Simulation summary

When SrAgIn (space group #44) (-2.25% biaxial strain in the (001) plane) is calculated with hybrid DFT (HSE06), the volume per atom is 27.5 Å³/atom.
We ran vdW-DF2 on Lu₂RuAgC (space group #123) and found that its bulk modulus K is 105 GPa.
When In₂Ga₄AlP₇ (space group #44) (+2% uniaxial strain along [100]) is calculated with HISS, the calculated band gap is 2.13 eV.
When Hf₂ZrPtSe₇Te (space group #6) is calculated with SG4 (remark: doubtful: it includes the strain energy of another functional's geometry), the mixing energy relative to Hf₂Zr₂Se₇Te and Hf₂Pt₂Se₇Te in the Pm structure is 24.88 meV atom⁻¹.
We ran DFT (PBEsol) on Ag₂CdGeS₄ (space group #82) (remark: doubtful) and found that its average κL at 300 K is 0.927 W/(m·K), its lattice thermal conductivity perpendicular to the c axis at 300 K is 0.945 W/(m·K), its c-axis lattice thermal conductivity at 300 K is 0.891 W/(m·K) and its κl,avg (300 K, no isotope scattering) is 0.931 W/(m·K).
When YRh₂NiB (space group #123) (+2% uniaxial strain along [100], other dimensions held) is calculated with PET-MAD-S 1.6 (machine-learned potential), the E(ε) − E(0) is 5.035 meV atom⁻¹ and the tension-positive uniaxial stress is 5.626 GPa.
We ran SevenNet-l3i5 (machine-learned potential) on Hf₂TiSiC₄ (space group #156) and found that its volume per atom is 13.8 Å³/atom.
We ran SCAN+rVV10 on Ba₃Ga₄O₉ (space group #166) (remark: doubtful: it includes the strain energy of another functional's geometry) and found that its ΔEf is -2.45 eV/atom.
We ran hybrid DFT (HSE06) on CaMgRh₂N₂ (space group #123) and found that its volume per atom is 14.6 Å³/atom.
When Ag4Si (space group I-42m) is calculated with SOGGA, the product of resistivity and electron mean free path along the c direction is 35.54 10⁻¹⁶ Ω m².
We ran HSE12s on In2GaAlN4 (space group P-42m) (-3% biaxial strain in the (001) plane, other dimensions held) and found that its calculated Eg (direct) is 2.312 eV.
When Ti2NbWN2 (space group P4mm) is calculated with DFT (LDA), the DOS within ~0.2 eV of EF is 0.814 states/eV per atom.
In the lab, ZnTe (P63mc) shows a band gap of 2.3 eV (nanostructure, micro-photoluminescence of single nanowires at room temperature). When wurtzite zinc telluride (space group #186) is calculated with hybrid DFT (HSE06), the calculated band gap is 2.25 eV.
When ordered Mg₀.₂₅Zn₀.₇₅S₀.₅Te₀.₅ (space group #5) (-1.6% uniaxial strain along [100]) is calculated with DFT (r2SCAN), the min. optical phonon freq. at Γ (imag. as negative) is 69.48 1/cm.
In experiments on YNbO4 (C2/c), the density is 5.52 g/cm³. When YNbO4 (space group Cmc21) is calculated with DFT (r2SCAN), the ρ is 5.191 g/cc, the average nearest-neighbor distance is 1.992 Å, the lattice parameter a is 3.832 Å, the b-axis lattice constant is 15.12 Å, the c-axis length is 5.427 Å and the average distance from the Y site to its 9 nearest neighbors is 2.564 Å.
We ran DFT (r2SCAN) on La₃Sb₂S (space group #164) and found that its ρ is 6.010 g/cc, its average nearest-neighbor distance is 3.143 Å, its lattice parameter a is 4.495 Å, its c-axis length is 10.93 Å and its average distance from the La site to its 6 nearest neighbors is 3.173 Å.
Experimentally, unstrained TiCr2 (P63/mmc) has a volume of 14.05 Å³/atom (diffraction). We ran optB86b-vdW on TiCr₂ (space group #227) (+3% biaxial strain in the (001) plane) and found that its volume per atom is 13.4 Å³/atom.
When ZnY2ScN (space group P4/mmm) is calculated with optB88-vdW, the calculated band gap is 0.00 eV.
When Zr2PtPdAl2 (space group P-6m2) is calculated with DFT (PBEsol), the DOS within ~0.2 eV of EF is 0.546 states/eV per atom, the Voigt–Reuss–Hill shear modulus is 51.16 GPa, the Hill Young's modulus EH is 137.6 GPa, the c11 is 273.0 GPa, the c12 is 120.2 GPa and the c13 is 107.4 GPa.
When Ca2SSe (space group P4/mmm) is calculated with MS2, the calculated band gap is 2.64 eV.
When ZrTa2W3 (space group P2/m) is calculated with DFT (PBEsol), the isotropic aggregate VP is 4.379 km s⁻¹, the speed of sound (shear waves, polycrystal) is 1.966 km s⁻¹ and the ΘD (elastic) is 257.0 K.
We ran DFT (r2SCAN) on Sr2AlNbO6 (space group I4/m) (+2.4% uniaxial strain along [110]) (remark: doubtful) and found that its min. optical phonon freq. at Γ (imag. as negative) is -44.66 1/cm, its mean clamped-ion dielectric constant is 4.232 and its long-wavelength index of refraction (isotropic average) is 2.057.
When ordered Cd₀.₅Hg₀.₅S₀.₂₅Se₀.₇₅ (space group #6) is calculated with Stillinger-Weber (force field), the Voigt–Reuss–Hill shear modulus is 26.07 GPa, the Hill Young's modulus EH is 67.59 GPa, the Γ-point frequency of the computational cell's topmost phonon branch is 343.1 1/cm, the mixing energy relative to Cd₄SSe₃ and Hg₄SSe₃ in the Pm structure is 0.007 meV atom⁻¹, the Poisson's ratio (Voigt–Reuss–Hill average) is 0.296 and the isotropic aggregate VP is 3.628 km s⁻¹.
We ran DFT (r2SCAN) on V₃W₅ (space group #229) and found that its lattice parameter a is 6.191 Å, its ρ is 15.01 g/cc and its average nearest-neighbor distance is 2.681 Å.